First-principles data

Q: What does r2SCAN give for Ti<sub>4</sub>SiC<sub>3</sub> (space group P6<sub>3</sub>/mmc, hexagonal)?
A: The mean atomic volume is 11.6 Å^3/atom.

Task: estimate the GAM result for InHf<sub>4</sub>Ge (space group Cmmm, orthorhombic).
Answer: mean atomic volume 20.9 Å^3/atom

Q: What does PBEsol give for SnTiMg<sub>4</sub>O<sub>8</sub> (space group P-1, triclinic)?
A: The mean atomic volume is 12.2 Å^3/atom.

Task: estimate the PBEsol result for Ti<sub>2</sub>La<sub>2</sub>O<sub>7</sub> (space group P2<sub>1</sub>, monoclinic).
Answer: mean atomic volume 12.5 Å^3/atom
Measurements on Ti2La2O7 (P21) find a volume of 12.65 Å³/atom (diffraction).

Task: estimate the PBEsol result for Al<sub>4</sub>Fe<sub>3</sub>Mn<sub>2</sub> (space group P-3m1, trigonal) (P = 4 GPa).
Answer: mean atomic volume 11.6 Å^3/atom

Task: estimate the PBEsol result for PbZrBa<sub>2</sub>O<sub>6</sub> (space group C2/m, monoclinic).
Answer: mean atomic volume 15.0 Å^3/atom

Q: What does SevenNet-0 (machine-learned potential) give for CuRhW<sub>2</sub>Nb<sub>4</sub> (space group R-3m, rhombohedral)?
A: The mean atomic volume is 16.4 Å^3/atom.

Q: What does HSE06 give for Al<sub>3</sub>In<sub>4</sub>Sb<sub>7</sub> (space group R3m, rhombohedral) (R3m configuration, 29% heteroatomic pairs)?
A: The mean atomic volume is 32.5 Å^3/atom.